First-principles data

Compound & Symmetry & Case & Theory & Remark & Result & experiment \\
\hline
SrMgSnSe4 & Fdd2 & - & r²SCAN & - & volume 29 A^3/atom & volume = 28.47 Å³/atom (293 K, diffraction) \\
YbTe & Fm-3m & - & r²SCAN+D4 & the same as without the splitting, since it is a metal in r²SCAN+D4 & maximum Gamma-point phonon wavenumber with the LO-TO correction 120 1/cm & zone-centre LO phonon = 145 cm⁻¹ (IR) \\
tetragonal KO2 & I4/mmm & - & HSE06+D3 & - & formation energy per atom -0.9 eV per atom & formation enthalpy = -285 kJ/mol (CaC2 type) \\
Li2MoO3(TeO3) & P21/c & - & rVV10 & - & lattice parameter along the a axis 5.409 Å; cell length b 13.225 Å; unit cell dimension c 8.480 Å; unit-cell angle β 124.90 ° & - \\
Sr2CuO2Br2 & I4/mmm & - & HSEsol & - & theoretical bandgap energy 2.6 eV & - \\
Bi2CdS4 & C2/m & on the r2SCAN+rVV10 structure & QSGW & - & theoretical bandgap energy 2.2 eV & - \\
fluorite CdF2 & Fm-3m & - & RPBE & - & speed of sound for longitudinal waves 4.30 km/s; speed of sound (shear) 1.90 km/s; θ_Debye 247 K & longitudinal speed of sound = 4.829 km/s (fluorite, 295 K, Hill average of single-crystal constants, ultrasonic pulse), transverse speed of sound = 2.26 km/s (fluorite, 295 K, Hill average of single-crystal constants, ultrasonic pulse), Debye temperature = 328 K \\
Na3VB6O13 & P212121 & r²SCAN-relaxed geometry & HISS & - & theoretical bandgap energy 5.9 eV & - \\